At the GGA-PBE level, the (100) surface of ZrO2 [Pca21] (7.9 Å film) shows an ionization potential (IP) of 7.45 eV.

According to HSE06@PBE, a film with its surfaces parallel to the (0001) planes of Mg1 O1 (about 11 Å thick, with Zn for the outermost Mg) has a computed minimum direct band gap of 3.799 eV.

At the r²SCAN level, neutral V_{Th} in tetragonal Al2 Au2 Th1 [P4/nmm, No. 129] (30-atom cell) shows a DOS within ~0.4 eV of EF of 0.447 states/eV per atom.

At the PET-OMat-S+D3(BJ) (machine-learned potential) level, monoclinic ordered Hf0.5Zr0.5SnSe4 [C2, No. 5] shows a bulk elastic modulus of 20 GPa.

According to PW91, monoclinic Co2 Fe3 Ni1 [P2/m, No. 10] has a net magnetization of 2.12 μB/atom.

According to GGA-PBEsol, the (11-20) surface of Co2Al [P-3m1] (5.9 Å film) has a DOS within ~0.2 eV of EF of 1.101 states/eV per atom, an electron spin polarization in an energy window around EF of -52.83 % and a max. atomic spin moment ms of 1.814 Bohr magnetons.

At the LDA level, a sheet of In2SeS [P21/m] (1 layer) shows an ionization potential (IP) of 5.80 eV.

Experimentally, Cs2 I6 Pt1 (Fm-3m) has a volume of 38.59 Å³/atom (diffraction). According to SevenNet-0+D3(BJ) (machine-learned potential), cubic Cs2 I6 Pt1 [Fm-3m, No. 225] has a mean atomic volume of 40.3 A^3/atom.

At the PBE0@PBE level, a (111)-oriented surface of antifluorite Na2Te (8.2 Å film) shows a computed band gap of 3.74 eV.

According to PBE+D3(BJ), a 2D sheet of orthorhombic Cu2 S2 Se2 W1 [Cmm2, No. 35] (1 layer) has a hole effective mass (harmonic mean over directions) of 0.506 m₀.

According to r2SCAN+D3(BJ)+SOC, a 2D sheet of rhombohedral Br3 F3 Sc2 [R3, No. 146] (1 layer) (remark: doubtful: it includes the strain energy of another functional's geometry) has an E_f of -3.06 eV per atom.

According to GGA-PBEsol, neutral V_{O} (site 2 of 3) in orthorhombic O5 Ta2 [Cmmm, No. 65] (28-atom cell) has an average displacement of first-nearest-neighbor atoms away from the defect site of 0.056 angstrom and a maximum host-atom displacement of 0.217 angstrom.

According to r²SCAN, neutral Ge_{Sn} in trigonal Ge3 Si2 Sn1 [P3m1, No. 156] (24-atom cell) has a DOS within ~0.4 eV of EF of 0.042 states/eV per atom.

Experiment gives bulk Sc2O3 (cubic, Ia-3) a band gap of 6.0 eV. At the GGA-PBEsol level, the (0001) surface of Sc2O3 [P-3m1] (11.1 Å film) shows a computed band gap of 3.87 eV.

At the GGA-PBEsol level, a neutral Ti vacancy (next to 6 N) in Ti4CN3 [Pm-3m] (32-atom cell) shows a DOS within ~0.4 eV of EF of 0.322 states/eV per atom.

At the GGA-PBE level, Te_{S} in orthorhombic O1 Rb1 S1 Y1 [Pmm2, No. 25] (1 in 8) (remark: doubtful: it includes the strain energy of another functional's geometry) shows a ΔE_sub of 1.22 eV.

According to GGA-PBE, neutral Al_{Cu} in rhombohedral Al1 Cu1 [R-3m, No. 166] (32-atom cell) has a DOS within ~0.4 eV of EF of 0.319 states/eV per atom.

At the r2SCAN+rVV10 level, Ba_{Sr} in hexagonal As2 C1 Sc2 Sr2 [P-6m2, No. 187] (1 in 8) shows a DOS within ~0.4 eV of EF of 0.232 states/eV per atom.

According to r²SCAN, a (001)-oriented surface of beta-tin Si (9.8 Å film) (remark: doubtful) has a DOS within ~0.2 eV of EF of 0.350 states/eV per atom.

According to GGA-PBEsol, neutral V_{Hf} (site 2 of 2) in orthorhombic ordered Hf0.75Zr0.25O2 [Pmm2, No. 25] (24-atom cell) has an average displacement of first-nearest-neighbor atoms away from the defect site of 0.139 angstrom and a maximum host-atom displacement of 0.180 angstrom.

At the r²SCAN level, a (001)-oriented surface of cattierite (CoS2) (10.8 Å film) shows a net magnetization of 0.33 μB/atom.

At the GGA-PBE level, a (010)-oriented surface of triclinic Bi1 Pd1 Sb1 [P-1, No. 2] (10.9 Å film) shows a surface energy γ of 0.35 J/m2.

At the r²SCAN level, a (10-10)-oriented surface of hexagonal Mg1 S1 [P6_3mc, No. 186] (10.4 Å film) shows an ionization potential (IP) of 6.33 eV.

At the SevenNet-l3i5+D3(BJ) (machine-learned potential) level, neutral Li_{i} in α-MgCl2 [R-3m, No. 166] (36-atom cell, Mg-rich) shows a formation energy of -1.53 eV.

According to r²SCAN, a (100)-oriented surface of monoclinic Cu2 Pt1 [P2_1/m, No. 11] (8.9 Å film) has a WF of 5.23 eV.

At the EAM (force field) level, a (001)-oriented surface of cubic Ru [Fm-3m, No. 225] (13.1 Å film) shows a surface energy γ of 2.87 J/m2.

At the MS2 level, rhombohedral Ag1 Na1 O6 Ti1 W1 [R3, No. 146] shows an E_f of -2.07 eV per atom.

Experiment gives GeSe (orthorhombic (GeS-type, Pnma)) an ionisation energy of 5.47 eV (photoemission). At the revPBE level, a 2D sheet of alpha-GeSe (4 layers) shows an ionization potential (IP) of 4.41 eV.

According to GGA-PBE, a (11-20)-oriented surface of rhombohedral C3 Ge2 Si4 Sn1 [R3m, No. 160] (5.3 Å film) has a computed band gap of 0.00 eV.

At the GGA-PBEsol level, orthorhombic ordered TiNiGe0.5Si0.5 [Pmn2_1, No. 31] shows a DOS within ~0.4 eV of EF of 0.537 states/eV per atom.

At the LDA level, neutral Zr_{Ni} (16-fold site) in cubic Ni5 Zr1 [F-43m, No. 216] (24-atom cell, Zr-rich) shows a formation energy of -1.64 eV.

At the optB88-vdW level, trigonal S1 Se3 Ta1 W1 [P3m1, No. 156] (remark: doubtful) shows a DOS within ~0.4 eV of EF of 0.386 states/eV per atom.